{"formula": "ZnSnP2", "sg": "Fdd2", "xc": "rev-vdW-DF2", "mean atomic volume [Å3/atom]": 23}
{"formula": "D023 titanium trialuminide", "xc": "PET-OMat-S (machine-learned potential)", "mean atomic volume [Å3/atom]": 16}
{"formula": "Sn2GeCSi4O16", "sg": "C2", "xc": "MACE-MPA-0 (machine-learned potential)", "mean atomic volume [Å3/atom]": 15}
{"formula": "Cu3PAs", "sg": "Pmm2", "xc": "PET-OMAD-S (machine-learned potential)", "mean atomic volume [Å3/atom]": 16}
{"formula": "Sc2In2AlN5", "sg": "Imm2", "xc": "SevenNet-l3i5 (machine-learned potential)", "mean atomic volume [Å3/atom]": 12}
{"formula": "C49 titanium disilicide", "sg": "Cmcm", "xc": "PBEsol", "mean atomic volume [Å3/atom]": 14, "lab value": "TiSi2 (Fddd): volume = 14.14 Å³/atom (diffraction)"}
{"formula": "Ga3Lu", "sg": "Pm-3m", "xc": "r2SCAN", "mean atomic volume [Å3/atom]": 18, "lab value": "volume = 18.11 Å³/atom (diffraction)"}
{"formula": "Al5Co4Ti3", "sg": "Pm", "xc": "PBEsol", "mean atomic volume [Å3/atom]": 13}
{"formula": "face-centered cubic scandium", "xc": "PBEsol", "mean atomic volume [Å3/atom]": 24, "lab value": "volume = 23.41 Å³/atom (diffraction)"}
{"formula": "Mo3In", "sg": "Fm-3m", "xc": "PBE", "mean atomic volume [Å3/atom]": 17}
{"formula": "YScTa2O8", "sg": "P2", "xc": "PBEsol", "mean atomic volume [Å3/atom]": 12}
{"formula": "Si2As2O", "sg": "Cmc21", "xc": "PBEsol", "mean atomic volume [Å3/atom]": 20}